Compound, Symmetry, Case, Method, Remark, Result, measured
Cu2 Ge1 S1 Te3 Zn1, "Cm, No. 8", -, HSE06 hybrid DFT, doubtful, calculated minimum direct band gap 0.673 eV, -
Cd6 Se5 Te3 Zn2, "P3m1, No. 156", shear strain of +2.25% between the [0001] and [1-100] directions, HSE06 hybrid DFT, -, calculated bandgap energy 0.92 eV, -
Cu2Sb-type MnAlGe, -, -, DFT-LDA, -, density of states N(E) averaged over approximately EF ± 0.2 eV 0.664 states/eV per atom; spin polarisation of the electronic states near the Fermi level -62.21 %; maximum site-projected spin moment 1.623 Bohr magnetons, "ordered moment = 1.4 μB (powder, for Mn, neutron diffraction)"
RbMg4Bi3, P4/mmm, -, DFT-LDA, -, calculated bandgap energy 0.36 eV, -
Mg1 O16 P4 Si2 Zn1, "C2/m, No. 12", -, mBEEF, doubtful: it includes the strain energy of another functional's geometry, enthalpy of formation -2.58 eV atom⁻¹, -
Fe2 Mn3 Ni2, "R3m, No. 160", -, r2SCAN meta-GGA, -, enthalpy of formation 0.47 eV atom⁻¹, -
Ga1 In7 S4 Se4, "P3m1, No. 156", +1.5% axial strain in the [0001] direction, CAM-B3LYP, -, calculated bandgap energy 3.89 eV, -
Rh6CoPt, Cmmm, -, r2SCAN meta-GGA, -, enthalpy of formation 0.00 eV atom⁻¹, -
Hg3 S1 Te2, "P1, No. 1", -, GGA-PBEsol, -, enthalpy of formation -0.11 eV atom⁻¹, -
Cl1 K1 O4, "P42/nmc, No. 137", -, GGA-PBEsol, -, calculated density 2.395 g/cm3; mean nearest-neighbour distance 1.701 Å; lattice parameter along the a axis 5.235 Å; c lattice constant 7.008 Å; average nearest-neighbor distance at the 12-coordinate K site 3.038 Å, "Cl1 K1 O4 (Pnma): density = 2520 kg/m³, or 2.52 g/cm³ (298 K)"
C1 Hf1 Ta2, "Cmcm, No. 63", -, BEEF-vdW, doubtful: it includes the strain energy of another functional's geometry, enthalpy of formation -0.30 eV atom⁻¹, -
Hf2 In1 Sc4 Tl1, "P4/mmm, No. 123", +1.5% biaxial (001) strain at constant perpendicular cell length, r2SCAN+SOC, -, density of states N(E) averaged over approximately EF ± 0.4 eV 0.969 states/eV per atom, -
As1 Ba1 Y1, "I4/mmm, No. 139", -, GGA-PBEsol, -, mean atomic volume 29.8 Å3/atom, -
Al1 B2 Ga5 N8, "P3m1, No. 156", -, mBJ, -, calculated minimum direct band gap 3.595 eV, -
Nb1 U2, "P6/mmm, No. 191", -, r2SCAN meta-GGA, -, mean atomic volume 19.0 Å3/atom, -
C6 Cl2 N4 S2, "P21/c, No. 14", at a pressure of 4 GPa, r2SCAN+D3(BJ)-ATM, -, mh* (harmonic average over directions) 2.551 mₑ, -
Co1 Cu11, "C2/m, No. 12", +4.5% biaxial (010) strain at constant perpendicular cell length, GGA-PBEsol, -, calculated bandgap energy 0.00 eV, -
O6 Pb3 W1, "Fm-3m, No. 225", at a pressure of 3 GPa, GGA-PBEsol, -, calculated bandgap energy 0.00 eV, -
B2 In1 O6 Tl1, "R-3, No. 148", -3% biaxial (11-20) strain at constant perpendicular cell length, r2SCAN meta-GGA, -, mh* (harmonic average over directions) 1.305 mₑ; mean in-plane normal stress in the tension-positive convention -12.08 GPa, -
Mo1 Si4 Ti3, "Pmmm, No. 47", under biaxial strain of -3% in the (001) plane, r2SCAN meta-GGA, -, longest Ti bond length in the first coordination shell 2.872 Å; strain perpendicular to the (001) plane 3.305 %, -
Hf4 N1, "Cmce, No. 64", at a pressure of 2.5 GPa, MACE-MPA-0 (machine-learned potential), -, mean atomic volume 18.2 Å3/atom, -
Co1 Fe2 Ni3 Pt2, "Pmmm, No. 47", -, EAM (force field), -, bulk modulus B0 188 GPa, -
A15 Nb3Al, -, -, PET-OMat-S (machine-learned potential), -, mean atomic volume 17.7 Å3/atom, -
Pb7 S3 Se1 Te3, "R3m, No. 160", -, TM, doubtful: it includes the strain energy of another functional's geometry, enthalpy of formation -0.49 eV atom⁻¹, -
LiGaSTe, P3m1, -, r2SCAN+D3(BJ), -, density of states N(E) averaged over approximately EF ± 0.2 eV 0.295 states/eV per atom, -
Hg1 Pb3 Se2 Te2, "R3m, No. 160", -, DFT-LDA, -, electron effective mass m* 0.15 mₑ, -
La2 Pd5 Pt1 Si1, "Cm, No. 8", -, GGA-PBEsol, -, density of states N(E) averaged over approximately EF ± 0.2 eV 0.372 states/eV per atom, -
La1 Mg1 Ni2 Sb2, "P-3m1, No. 164", -, r2SCAN meta-GGA, -, calculated density 7.176 g/cm3; mean nearest-neighbour distance 2.715 Å; lattice parameter along the a axis 4.367 Å; c lattice constant 7.344 Å; average nearest-neighbor distance at the 10-coordinate Sb site 2.919 Å, -
As2 Ba1 O8 Ti1, "P-3, No. 147", under biaxial strain of +1.5% in the (0001) plane, MACE-MPA-0 (machine-learned potential), -, mean atomic volume 15.4 Å3/atom, -
Ga2 Sb2 Se3 Te3, "Imm2, No. 44", -, r2SCAN meta-GGA, -, density of states N(E) averaged over approximately EF ± 0.2 eV 0.416 states/eV per atom, -
Ca4 Sn1 Te5, "I4/mmm, No. 139", at a pressure of 1.5 GPa, HSE06 hybrid DFT, -, calculated bandgap energy 0.92 eV, -
ordered Hf0.5Ti0.5Se2, "C2/m, No. 12", -, rev-vdW-DF2, -, density of states N(E) averaged over approximately EF ± 0.2 eV 0.220 states/eV per atom, -